Crystal & Space group & System & lab value & Functional & Remark & Result \\
\hline
orthorhombic WMoIrPt & Pmm2 & - & - & LAK & - & DOS within ~0.2 eV of E$_F$ 0.458 states/eV per atom; average electron speed at the Fermi level 5.889 10⁵ m/s \\
trigonal ordered Zr$_{0.5}$Ti$_{0.5}$S$_2$ & P-3m1 & +3% (0001) biaxial strain, out-of-plane dimension fixed & - & DFT-LDA & - & energy relative to the unstrained structure 17.06 meV/atom; mean biaxial stress (tension positive) 4.617 GPa \\
monoclinic ZrTi$_3$Si$_2$Ge$_2$ & Pm & - & - & MACE-MPA-0 (machine-learned potential) & - & G$_H$ 84.76 GPa; polycrystalline Young's modulus (Hill) 214.0 GPa; Poisson's ratio (Voigt–Reuss–Hill average) 0.262; longitudinal sound velocity v$_l$ (polycrystalline) 6.849 km/s; aggregate shear-wave velocity V$_S$ 3.888 km/s; elastic-constant Debye temperature T$_D$ 509.1 K \\
Au9In2Sn & P-3m1 & - & - & SCAN & doubtful: it includes the strain energy of another functional's geometry & heat of formation -0.07 eV atom⁻¹ \\
HfTi3N4 & R-3m & -1% uniaxial strain along [0001] & - & PET-MAD-S 1.6 (machine-learned potential) & - & atomic volume 10.0 Å³/atom \\
orthorhombic ScPb$_2$NbO$_6$ & Pmm2 & uniaxial strain ε = -0.8% along [010] & - & TPSS & doubtful & average electron effective mass 0.93 m_0 \\
tetragonal CsPbBrCl$_2$ & P4/mmm & uniaxial strain ε = +1.5% along [001] & - & DFT (PBE) & - & atomic volume 40.0 Å³/atom \\
CuAlCl4 & Cmmm & at 6 GPa & CuAlCl4 (P-42c) at ambient pressure: optical gap = 4.3 eV (powder, diffuse reflectance edge) & HSE06 hybrid DFT & - & computed band gap 3.25 eV \\
CoNiGeSi & P21 & -0.5% biaxial strain in the (010) plane & - & DFT (PBE) & - & maximum distance from Si to its first-shell neighbors 2.871 angstrom; out-of-plane strain normal to (010) 0.514 % \\
monoclinic Si$_2$GeN$_4$ & P2$_1$/m & (100)-plane biaxial strain: -1.2% & - & GFN1-xTB (tight binding) & - & average electron effective mass 1.26 m_0 \\
tetragonal ScAlSb$_2$ & P4/mmm & - & - & DFT (PBEsol) & - & atomic volume 24.2 Å³/atom \\
orthorhombic WTiSiGe & Pmm2 & - & - & r2SCAN meta-GGA & - & atomic volume 15.1 Å³/atom \\